Measurements on unstrained MgSe (zinc blende, F-43m) find a band gap of 4.05 eV (300 K).
Q: What does DD-RSH-CAM give for zincblende MgSe (ε_biax = +2.4% in the (111) plane)?
A: The calculated smallest direct gap is 3.959 eV.

Task: estimate the HSE06 result for Li2CaMgBr4Cl2 (space group P1) (+2% uniaxial strain along [010]).
Answer: calculated smallest direct gap 5.785 eV

In the lab, SrTe (Fm-3m) shows a smallest direct gap of 3.6 eV (optical spectroscopy).
Task: estimate the LDA result for rock-salt SrTe.
Answer: calculated smallest direct gap 2.389 eV

Q: What does HSE12s give for Ga3In2As4Sb (space group Imm2)?
A: The calculated smallest direct gap is 0.424 eV.

Measurements on MgGeN2 (Pna21) find a band gap of 4.28 eV (film, optical transmittance).
Task: estimate the revTPSS result for MgGeN2 (space group I-42d) ((110)-plane biaxial strain: -3.6%, cell clamped out of plane).
Answer: calculated smallest direct gap 3.098 eV

As measured, unstrained AgAlSe2 (I-42d) has a band gap of 2.55 eV.
Task: estimate the DD-RSH-CAM result for AgAlSe2 (space group P3m1) (uniaxially strained by +1.5% along [1-100], zero transverse strain).
Answer: calculated smallest direct gap 1.992 eV

Q: What does HSE06 give for In3AsS3 (space group Cm) (+3% strain applied along the [001] axis)?
A: The calculated smallest direct gap is 1.083 eV, the energy relative to the unstrained cell is 3.897 meV/atom and the uniaxial stress, positive in tension is 1.479 GPa.

Q: What does r²SCAN+rVV10 give for In6NP4As (space group R3) (remark: doubtful: the gap is so narrow that the bands may be crossed or inverted)?
A: The calculated smallest direct gap is 0.082 eV.

Task: estimate the LDA+SOC result for CeNI (space group P4/nmm).
Answer: calculated smallest direct gap 0.842 eV

Q: What does r²SCAN give for P2O3 (space group Fdd2)?
A: The calculated smallest direct gap is 4.391 eV.

Q: What does HSE06 give for InGa6P7 (space group Imm2) ((001)-plane biaxial strain: +2.4%, cell clamped out of plane)?
A: The calculated smallest direct gap is 2.090 eV.

Task: estimate the HSE06 result for BaZrN2O8 (space group P-3m1).
Answer: calculated smallest direct gap 4.771 eV

Q: What does HISS give for ScTaO4 (space group Pnc2)?
A: The calculated smallest direct gap is 6.122 eV.

Measurements on HfSe2 (1T, P-3m1) at ambient pressure find a smallest direct gap of 2.02 eV (reflectivity).
Task: estimate the sX-LDA result for HfSe2 (space group R-3m) (at 1 GPa).
Answer: calculated smallest direct gap 1.716 eV

Q: What does HSE06 give for Rb2Cu2HfS4 (space group C222) (uniaxially strained by +3% along [001], zero transverse strain)?
A: The calculated smallest direct gap is 3.438 eV, the energy relative to the unstrained cell is 4.455 meV/atom and the uniaxial stress, positive in tension is 1.850 GPa.

Measurements on KMgBi (P4/nmm) find a band gap of 0.02 eV (single crystal, 5.2 K, scanning tunnelling spectroscopy).
Task: estimate the HSE06 result for KMgBi (space group P4/nmm).
Answer: calculated smallest direct gap 0.965 eV

Q: What does r²SCAN+D3(BJ)-ATM give for InGa2AlAs4 (space group Pmm2) (ε_biax = +0.8% in the (100) plane)?
A: The calculated smallest direct gap is 0.918 eV.

As measured, Al0.5In0.5N (alloy, wurtzite, P63mc) has an optical gap of 2.56 eV (film, sputtered on sapphire, degenerate n-type 10^20-10^21 cm-3, Burstein-Moss shifted).
Q: What does PBEsol give for InAlN2 (space group R-3m) ((11-20)-plane biaxial strain: +1.6%, cell clamped out of plane)?
A: The calculated smallest direct gap is 2.006 eV.

Task: estimate the DD-PBE0 result for Cd2HgSeTe2 (space group C2).
Answer: calculated smallest direct gap 1.071 eV

When Al0.75Ga0.25N (alloy, wurtzite, P63mc) is measured, the band gap is 5.25 eV (film, 300 K, deep-UV photoluminescence).
Task: estimate the sX-LDA result for GaAl3N4 (space group P-4m2) ((001)-plane biaxial strain: -3.6%, cell clamped out of plane).
Answer: calculated smallest direct gap 4.466 eV

Q: What does LDA give for Sn2ZrF8 (space group C2/m) ((001)-plane biaxial strain: +2.4%, cell clamped out of plane)?
A: The calculated smallest direct gap is 4.046 eV.

Q: What does HSE06 give for In5SnSb3Te (space group P1) (uniaxially strained by -3.6% along [010], zero transverse strain)?
A: The calculated smallest direct gap is 0.353 eV.

In experiments on LiInTe2 (I-42d), the band gap is 1.46 eV (chalcopyrite).
Q: What does r²SCAN give for chalcopyrite LiInTe2 (space group I-42d)?
A: The calculated smallest direct gap is 1.911 eV.

Task: estimate the revM11 result for GeSi5 (space group P2/m).
Answer: calculated smallest direct gap 4.953 eV